Calculated properties

[r²SCAN+rVV10] CuInTe2 (P41212), (100) surface: surface energy = 0.34 J/m²
[r2SCAN] LaPd₅Si₂Y (P4/mmm): density = 8.46 g/cm³, energy above competing phases = 3 meV/atom, cohesive energy = 5.16 eV/atom, states at Fermi level = 0.39 per eV per atom
[r2SCAN] PbO (I41/a), (101) surface: surface energy = 0.30 J/m²
[an estimate of Ce³⁺'s light (r²SCAN+U ΔSCF and a learned potential's force constants)] Ba4HfO6 (R-3c): estimated Stokes shift of Ce³⁺ = 0.36 eV, estimated width of each of Ce³⁺'s two emission bands at 300 K = 246 meV
[r2SCAN] CaO₆Ru₂ (P-31m): bulk modulus = 111 GPa
[r2SCAN] GdSiPN4 (I-4), (213) surface (remark: may be polar): surface energy = 2.02 J/m²
[r²SCAN+rVV10] Ba8Ga3 (C2/m): shear modulus = 9 GPa, Young's modulus = 23 GPa
[r2SCAN] Al₂GaIr₄RbSi (P4/nmm): net magnetic moment = 0.00 μB per atom
[r2SCAN] (10-1) AlGeY₂ surface (P2₁/m): work function = 2.63 eV
[r²SCAN+rVV10] Sb₃ScTe₆ (R-3m): net magnetic moment = 0.00 μB per atom
[r2SCAN] Al₆MgO₁₆TiZn₄ (R-3m), neutral Va_O: change of the net moment by a vacancy = 0.00 μB
[r²SCAN+rVV10] AsBa₃O₄RuSc (P4/nmm): formation energy = -2.54 eV per atom
[r2SCAN] Ba₂F₄TeZn (Amm2): net magnetic moment = 0.00 μB per atom
[r2SCAN] Ge₁₅SeTa₄₈ (P1): shear modulus = 81 GPa, Young's modulus = 217 GPa
[r²SCAN+rVV10] F₃La₄Sb₃ (R-3m): calculated band gap = 0.17 eV
[r2SCAN] (111) Hg₇Mg₈Ti surface (I4/mmm) (remark: on (111), next to Ti): barrier to splitting adsorbed H2 in r2SCAN = 0.21 eV, energy of H2's fragments side by side in r2SCAN = -1.28 eV, transition-state energy for splitting H2 in r2SCAN = -0.16 eV
[r²SCAN+U] Ba₂NbNiO₆ (Fm-3m): bulk modulus = 139 GPa
[r2SCAN] Co₃Pd (P6₃/mmc): formation energy = 0.01 eV per atom
[r²SCAN+rVV10] InSe₇Ta₁₂V₄ (P4mm): density = 11.76 g/cm³, cohesive energy = 6.31 eV/atom, states at Fermi level = 0.475 per eV per atom
[DD-r²SCANH with spin-orbit coupling] Mg3CdSe4 (P-43m): excess of the least direct gap over the band gap by DD-r2SCANH = 0.00 eV
[r²SCAN+rVV10] LuScSb2 (P4/mmm): formation energy = -1.16 eV per atom
[r2SCAN] (210) CaGe₃Mg surface (Pm-3n) (remark: perhaps lowered by a distortion): surface energy = 0.44 J/m²
[TASK] ordered Ga₀.₂Al₀.₈N (P2₁): calculated excess of the least direct gap over the band gap in TASK = 0.00 eV
[HSE06] Be₃O₅Zn₂ (Cmc2₁): calculated least direct gap = 5.40 eV [expt.: Be0.6Zn0.4O (alloy, wurtzite, P63mc): band gap 5.01 eV]
[r2SCAN] C₂PaZr (R-3m): bulk modulus = 208 GPa
[BEEF-vdW, on RPBE's structures] (0001) Co₇Ni₂ surface (P-31m): adsorption energy of O by BEEF-vdW = -0.09 eV
[r²SCANh] Ag15BiAl8B8Se32 (P-4): calculated band gap = 1.13 eV
[r2SCAN] (100) Ca₆HfO₈ surface (Fm-3m): surface energy = 0.84 J/m²
[PBEsol against the same mixture relaxed again] Ba₄O₄Rb (I4/m), compare: mixture: energy in PBEsol above the mixture of its competing phases = 110 meV per atom
[r2SCAN] CuAl2PS2 (I-4m2): density = 3.09 g/cm³, energy above competing phases = 20 meV/atom, cohesive energy = 4.27 eV/atom
[r2SCAN] Ba2Al5As5 (P3m1): density = 4.20 g/cm³, energy above competing phases = 93 meV/atom, cohesive energy = 3.78 eV/atom, states at Fermi level = 0.04 per eV per atom
[r2SCAN] ordered SiTe₁.₂₅Se₀.₇₅ (I-4): shear modulus = 2 GPa, Young's modulus = 5 GPa